Calculated properties

r2SCAN gives Co3Ag4Cu5 in P3m1 a volume of 13 Å³/atom.
MACE-MPA-0+D3(BJ) (machine-learned potential) gives SrPbBi4O8 in Cm a volume of 18 Å³/atom.
LDA predicts that CIN in P4/nmm has a volume of 25 Å³/atom.
r2SCAN predicts that Pb3Zn2STe4 in R3m (under 6 GPa pressure) has a volume of 26 Å³/atom.
SevenNet-l3i5+D3(BJ) (machine-learned potential) predicts that ordered Ag2Si0.25Ge0.75S3 in P1 has a volume of 21 Å³/atom.
HSE06 gives WMoCo in Imm2 a volume of 14 Å³/atom.
r2SCAN gives CaAuAs in P-6m2 (-1.2% uniaxial deformation along [1-100]) a volume of 23 Å³/atom.
r2SCAN predicts that Ta3Nb5N8 in P3m1 has a volume of 11 Å³/atom.
HSE03 gives MgZrPd2 in Fm-3m a volume of 17 Å³/atom.
PBEsol predicts that NiInGaTe4 in I-4 has a volume of 29 Å³/atom.
SevenNet-0+D3(BJ) (machine-learned potential) gives Sr2Ca2PBiO in I4mm a volume of 26 Å³/atom.
r2SCAN gives In2Al5As6Sb in R3m (+1.5% uniaxial deformation along [1-100]) a volume of 25 Å³/atom.
HSE06 gives Ag2Al2S2TeSe in P1 (P1 order with 50% unlike pairs) a volume of 24 Å³/atom.
PBEsol predicts that CaCu4In in F-43m (at 6 GPa) has a volume of 14 Å³/atom.
MACE-MPA-0 (machine-learned potential) predicts that Cu2GaAlS4 in P1 has a volume of 19 Å³/atom.
PET-OMat-S (machine-learned potential) predicts that RhPt2Cu4Ni in I4/mmm has a volume of 13 Å³/atom.
OFR2 gives Zr2Sn in P63/mmc a volume of 22 Å³/atom.
r²SCAN+D3(BJ)-ATM+SOC gives ordered Si1.5Sn0.5C in P3m1 ((0001) biaxial strain, ε = -0.75%) a volume of 15 Å³/atom.
LDA predicts that Mg3CdPbSeTe4 in Cm has a volume of 34 Å³/atom.
HSE06 gives Co3AuSn6 in R-3m a volume of 19 Å³/atom.
PBEsol gives ordered Cd0.25Zn0.75Se in I-42m a volume of 24 Å³/atom.
Measurements on unstrained USi3 (Pm-3m) find a volume of 16.36 Å³/atom (diffraction). HSE06 gives USi3 in Pm-3m (+1.5% biaxial strain in the (001) plane) (remark: doubtful: the cells may be in different spin or electronic states, so their differences needn't come from the stated change) a volume of 16 Å³/atom.
r2SCAN gives MoPt5 in P4/mmm a volume of 15 Å³/atom.
PET-OMat-S (machine-learned potential) gives MgMn3SSe3 in P3m1 a volume of 25 Å³/atom.
In the lab, ZnTe (F-43m) shows a volume of 28.22 Å³/atom (diffraction). r2SCAN gives zinc telluride (ZnTe) in P42/mnm a volume of 30 Å³/atom.
PBEsol gives PbCuSeF in P4/nmm a volume of 18 Å³/atom.
PBEsol predicts that ordered GaP0.4As0.2Sb0.4 in I-4m2 has a volume of 24 Å³/atom.
mBEEF predicts that SeO2Br2 in P4/mmm has a volume of 22 Å³/atom.
r²SCAN+rVV10 predicts that Zr2Co3Ni in R-3m has a volume of 13 Å³/atom.
HSE12s predicts that ScPd2Ga4 in R-3m (+2% uniaxial deformation along [11-20]) has a volume of 17 Å³/atom.
PBEsol predicts that LaBiCu2O4 in P-3m1 has a volume of 17 Å³/atom.
MS-PBEl gives MnIr2Ga in Fm-3m a volume of 14 Å³/atom.